## IrPt3Sn4 in P-3m1, (11-20) surface
DFT-r2SCAN results
surface energy σ: 1.3 J/m2

## Al₂CuLiO₄ in P3̄m1, #164
DFT-r2SCAN results
theoretical bandgap energy: 2.9 eV

## Ga₆PdBa in P4/mmm, #123
r2SCAN+rVV10 results
net magnetization: 0.0 μ_B/atom

## Cr₇Mg₅O₁₆ in C222₁, #20
DFT-r2SCAN results
remark: the magnetic order is undecided
energy by which FM order is favored over the best competing order: -16 meV per magnetic atom

## IrPtSn4 in P4/mmm
DFT-r2SCAN results
ΔHf: -0.4 eV/atom

## Zr₅Te₆ in P6₃/mmc, #194, scheme: MBD-FI, parts: layers
HSE06+TS (on r2SCAN+rVV10's structures) results
HSE06+TS exfoliation energy: 45.2 meV/Å^2

## Al₄Ga₆Zn₃Ge₃P₁₆ in P4̄3n, #218
DFT-HSE06 results
theoretical direct band gap: 2.23 eV

## Zr4NiGe in I422, (101) surface, no spin
DFT-PBEsol results
surface energy σ: 1.9 J/m2

## CaSiTeO₆ in P312, #149
a hybrid's calculation of manganese's light (HSE06 ΔSCF on r2SCAN+U's structure, scaled to measurement) results
luminescence energy of divalent manganese: 2.45 eV

## HfSc₃C₃ in I4₁32, #214
r2SCAN+rVV10 results
remark: the magnetic order is undecided
net magnetization: 0.1 μ_B/atom

## tetragonal InTlTe₂
DFT-HSE06 results
net magnetization: 0.0 μ_B/atom

## Ti₈P₉ in C2/m, #12, (112̄) facet
DFT-r2SCAN results
electron work function: 4.4 eV

## Pd₂Se in Pnma, #62, (111) facet
DFT-r2SCAN results
surface energy σ: 0.5 J/m2

## AlZnLiAs₂ in P4̄m2, #115, (111) facet
DFT-r2SCAN results
remark: may be polar
surface energy σ: 1.2 J/m2

## AlYO₃ in R3̄c, #167
r2SCAN, of the electrons alone, at long wavelengths results
optical anisotropy Δn: 0.047
refractive index (RI): 1.986
observed: AlYO3 (Pnma): size of the birefringence 0.017 (single crystal, at 589 nm), refractive index 1.96

## V₃La₄SiO₁₆ in P4̄m2, #115
r2SCAN+U results
shear elastic modulus: 32 GPa
elastic modulus: 89 GPa

## Rb2MgZn2Si2H10 in C2/m
DFT-r2SCAN results
net magnetization: 0.0 μ_B/atom

## VO₂F in P2₁2₁2₁, #19
r2SCAN+rVV10 results
net magnetization: 0.0 μ_B/atom

## GaInO₃ in Pna2₁, #33
DFT-HSE06 results
theoretical direct band gap: 3.31 eV
ρ: 6.47 g/cm3
energy relative to competing phases: 42 meV atom⁻¹
observed: GaInO3 (β-Ga2O3 type, C2/m): band gap 3.3 eV (approximate)

## Zn₇Mg₃F₂₀ in Cmmm, #65, (100) facet
DFT-r2SCAN results
surface energy σ: 0.6 J/m2

## Be₃ZnCdS₅ in P2₁, #4
HSEsol results
theoretical direct band gap: 4.38 eV
ρ: 3.61 g/cm3
energy relative to competing phases: 34 meV atom⁻¹

## Zn₃AsTe₂ in Cc, #9
DFT-r2SCAN results
ΔHf: -0.4 eV/atom

## Ga₂Fe₅Mn₅ in C2/m, #12
DFT-r2SCAN results
theoretical bandgap energy: 0.0 eV

## PrNi4Cd in F-43m
DFT-r2SCAN results
remark: 4f moments left out
net magnetization: 0.1 μ_B/atom

## FeMn₂Nb₂Si in Cmcm, #63
DFT-r2SCAN results
ΔHf: -0.3 eV/atom

## CoSe₂ in Pbcn, #60
DFT-r2SCAN results
ΔHf: -0.3 eV/atom
observed: CoSe2 (Pa-3): formation enthalpy -92.5 kJ/mol (298.15 K, from cell measurements at 343 to 431 K, electrochemical cell)

## NiPS in P2₁3, #198, (100) facet
the study of adsorption in HSE06 (starting from r2SCAN's structures) results
energy of chlorine adsorption with the Heyd–Scuseria–Ernzerhof (HSE06) functional: -0.57 eV
E_ads of OH (HSE06): -0.54 eV
difference in adsorption energy (Cl minus OH) at the HSE06 level: -0.03 eV

## BiCuCl4 in P21/c
DFT-r2SCAN results
ρ: 4.14 g/cm3
energy relative to competing phases: 25 meV atom⁻¹
cohesion energy: 2.82 eV/atom

## Hf₁₂Cs₃N₁₆ in P321, #150
r2SCAN+rVV10 results
mean atomic volume: 15 A^3/atom

## KLaV2O7 in Cmcm, no spin
DFT-r2SCAN results
theoretical bandgap energy: 3.5 eV

## 1T-HfTe₂ in P3̄m1, #164
r2SCAN+rVV10 results
E_exf: 20.1 meV/Å^2

## Ga₂Mg₂Te₂S₃ in P3̄m1, #164
DFT-HSE06 results
theoretical direct band gap: 2.85 eV